First-principles data

formula & space group & system & theory & result & experimental value \\
\hline
2H-silver gallium oxide & - & - & DFT (PBEsol) & calculated bandgap energy 0.69 eV & AgGaO2 (R-3m): optical gap 2.4 eV (powder, optical onset) \\
CdAgCuAuSc4 & R3m & 1 + 1 superlattice & DFT (PBEsol) & V/N 19.0 Å³ per atom & - \\
B2 YMg & - & - & DFT (r2SCAN) & near-Fermi-level density of states (DOS, window half-width ≈ 0.4 eV) 0.995 states/eV per atom & - \\
Bi2SnGa2 & I4/mmm & - & PBEsol+D3 & R at 589 nm 84.06 %; real part of the complex refractive index at 589 nm 1.911; extinction coefficient κ (λ = 589 nm) 6.282; real part of the complex refractive index at 193 nm 0.349; extinction coefficient κ (λ = 193 nm) 2.128 & - \\